r2SCAN with independent particles and G0W0's gap, at long wavelengths predicts that BaSi5PN9 in Cm (gap: G0W0, wavelength: 589, thickness: 500) has an index of refraction n(λ → ∞) at the independent-particle level of 1.95 and a long-wavelength birefringence in the independent-particle approximation of 0.036.
r²SCAN gives NaLi3Te2 in Pmn21 a crystal density of 3.59 g/cm³, a signed distance to the hull of all other phases (positive above) of 34 meV/atom and an atomization energy per atom of 2.88 eV/atom.
PBE0 predicts that RbBiF6 in P42/mcm has a net magnetization of 0.00 μB per atom.
LDA predicts that BaBiAlS4 in P21/c (compare: mixture) has a volume in the local-density approximation of 24.21 Å^3/atom and a LDA-calculated formation enthalpy ΔHf at 0 K of -1.217 eV/atom.
r²SCAN gives K3FeO4 in I-42m a V/N of 18.6 Å^3/atom. As measured, K3FeO4 (Pnma) has a volume of 17.15 Å³/atom (diffraction).
r2SCAN+U predicts that Cr5V3O16 in P1 has a maximum magnetic moment on an individual atom of 2.27 μ_B, a volume magnetization μ0M of 0.65 T, an absolute DOS spin polarization at EF of 100 % and an energy by which FM order is favored over the best competing order of 13 meV per magnetic atom.
r²SCAN gives LaIr3In4 in P4/mmm a net magnetization of 0.00 μB per atom.
GGA-PBE predicts that CdCrO4 in I41/amd has a net magnetization of 0.00 μB per atom.
r2SCAN+U gives NiVF6 in R-3 a ΔEf of -2.75 eV/atom.
r²SCAN gives bridgmanite (MgSiO3) in Pnma a V/N of 8.1 Å^3/atom. In experiments on it, the volume is 8.12 Å³/atom (diffraction).
HSE gives TlSbO3 in P-31m a calculated band-gap energy of 3.45 eV.
GGA-PBE predicts that rock-salt KBr in Fm-3m has a V/N of 37.7 Å^3/atom. As measured, it has a volume of 35.94 Å³/atom (diffraction).